DFT results

TM gives CaCuAsF [No. 129] (on the lattice of SrCuAsF) a near-Fermi-level density of states (DOS, window half-width ≈ 0.2 eV) of 0.433 states/eV per atom. CAM-B3LYP predicts that Ag2AlGaS4 [I-42m] has a theoretical energy band gap of 5.01 eV. HSE06 gives Al<sub>5</sub>PtNi<sub>2</sub> [No. 139] a near-Fermi-level density of states (DOS, window half-width ≈ 0.2 eV) of 0.171 states/eV per atom, a shear modulus (VRH average) of 62.78 GPa, an isotropic Young's modulus in the Voigt–Reuss–Hill (VRH) scheme of 166.0 GPa, a C11 of 243.0 GPa, a C12 of 95.45 GPa and a C13 of 136.1 GPa. rVV10 gives C<sub>18</sub>H<sub>10</sub>Cl<sub>2</sub>O<sub>2</sub>S<sub>2</sub> [No. 2] an average volume per atom of 10.9 Å³/atom. In the lab, it shows a volume of 11.20 Å³/atom (130 K, diffraction). HSE06+D3 gives C<sub>3</sub>H<sub>12</sub>AlN [No. 160] (+2.4% biaxial strain in the (11-20) plane) a theoretical energy band gap of 6.60 eV. r2SCAN gives Sc<sub>2</sub>GaAlN<sub>4</sub> [No. 82] an average volume per atom of 12.6 Å³/atom. PBEsol gives PdTe [No. 186] a near-Fermi-level density of states (DOS, window half-width ≈ 0.2 eV) of 0.819 states/eV per atom, a ⟨v<sub>F</sub>⟩ of 5.454 10⁵ m/s and a ΔE relative to P63/mmc of 276.1 meV/atom. HSE06 predicts that hexagonal CsVCl3 [P63/mmc] has a largest atomic spin magnetic moment of 2.665 Bohr magnetons. As measured, it has an ordered moment of 1.9 μB (CsNiCl3 type, single crystal, for V, extrapolated to 0 K).